Simulation summary

Within LDA, Cu₂SiTe₃ in Imm2, orthorhombic is found to have a volume of 25.2 Å³/atom.
Sc₃Pt₂Au in P4/mmm, tetragonal was studied in HSE, where its volume equals 18.4 Å³/atom.
Within LDA, ordered ZnSnSb₀.₅P₁.₅ in C2, monoclinic is found to have a volume of 23.5 Å³/atom.
BiSbV₂O₈ in P2, monoclinic (biaxial ε_∥ = +4.5%, (100) plane) was studied in BEEF-vdW, where its volume equals 19.7 Å³/atom.
Cu₂SiS₃ in Cmc2₁, orthorhombic was studied in SevenNet-0 (machine-learned potential), where its volume equals 17.8 Å³/atom.
ordered Ga₀.₇₅Al₀.₂₅P in R3m, rhombohedral was studied in r²SCAN, where its volume equals 20.3 Å³/atom.
La₂Cu in Pnnm, orthorhombic was studied in r²SCAN, where its volume equals 32.0 Å³/atom.
ordered Ga₀.₅Al₀.₅BN₂ in Pm, monoclinic (biaxial ε_∥ = -1.5%, (010) plane) was studied in PET-OMat-S (machine-learned potential), where its volume equals 8.2 Å³/atom.
Ca₄Cu₄As₂BiSb in Imm2, orthorhombic was studied in HSE, where its volume equals 22.3 Å³/atom.
Zn₂SnSeS₃ in Cm, monoclinic was studied in PET-MAD-S 1.6+D3(BJ) (machine-learned potential), where its volume equals 22.8 Å³/atom.
Within r2SCAN+rVV10, MgPbSeS in P1, triclinic is found to have a volume of 25.7 Å³/atom.
In₄NAs₂Sb in I4̄2m, tetragonal (0.5 GPa) was studied in PET-OMAD-S+D3(BJ) (machine-learned potential), where its volume equals 24.7 Å³/atom.
Within r²SCAN, ordered LaTa₀.₅Nb₁.₅Co₂ in C222, orthorhombic is found to have a volume of 18.8 Å³/atom.
Within revPBE0+SOC, BeCuGaTe3 in Cm is found to have a volume of 26.2 Å³/atom.
AuSnBi in F4̄3m, cubic was studied in SCAN, where its volume equals 26.6 Å³/atom.
MgSc₂HfO₆ in R3̄, rhombohedral was studied in r²SCAN, where its volume equals 12.1 Å³/atom.
Within LDA, Zr6AgIn in Pm-3 is found to have a volume of 20.3 Å³/atom.
Experiment gives GaPO4 (P3121) a volume of 12.74 Å³/atom (293 K, diffraction). CrVO4-type GaPO4 in Cmcm was studied in PET-OMAD-S (machine-learned potential), where its volume equals 10.4 Å³/atom.
MoHf₂S₆ in R3̄, rhombohedral was studied in rVV10, where its volume equals 21.4 Å³/atom.
Within HSE, Ba2HgS2Br2 in C2/m is found to have a volume of 39.5 Å³/atom.
SrCaCl4 in P4/mmm was studied in mBEEF, where its volume equals 27.7 Å³/atom.
Within GGA-PBEsol, ordered CuIn₀.₅Al₀.₅Se₂ in I4̄, tetragonal is found to have a volume of 22.7 Å³/atom.
Zr₄CoNi in I422, tetragonal was studied in r²SCAN, where its volume equals 18.2 Å³/atom.
Within GGA-PBEsol, Cu₃Al₅ in Cmm2, orthorhombic is found to have a volume of 14.0 Å³/atom.
Within GGA-PBEsol, SrCaO2 in I41/amd (+3% uniaxial strain along [110]) is found to have a volume of 15.5 Å³/atom.
InGa₂N₃ in P3m1, trigonal (biaxial ε_∥ = -1.2%, (0001) plane) was studied in PBEsol+D3(BJ), where its volume equals 12.5 Å³/atom.
SnGe₂ in P3̄m1, trigonal (biaxial ε_∥ = -0.5%, (0001) plane) was studied in r²SCAN, where its volume equals 26.6 Å³/atom.
Within BEEF-vdW, Rh₂ZnGa in P4/mmm, tetragonal is found to have a volume of 14.0 Å³/atom.
Within BEEF-vdW, SrRuTeO6 in P312 (-1.6% uniaxial strain along [0001]) is found to have a volume of 14.6 Å³/atom.
Na₂YAuI₅Br in P1, triclinic was studied in r2SCAN+D3(BJ)-ATM, where its volume equals 36.3 Å³/atom.
Within PET-OMat-S (machine-learned potential), In2Al2As3Sb in R3m is found to have a volume of 28.0 Å³/atom.
Experiment gives BaHgO2 (P6322) a volume of 20.59 Å³/atom (diffraction). Within GGA-PBEsol, BaHgO2 in P63/mmc is found to have a volume of 23.3 Å³/atom.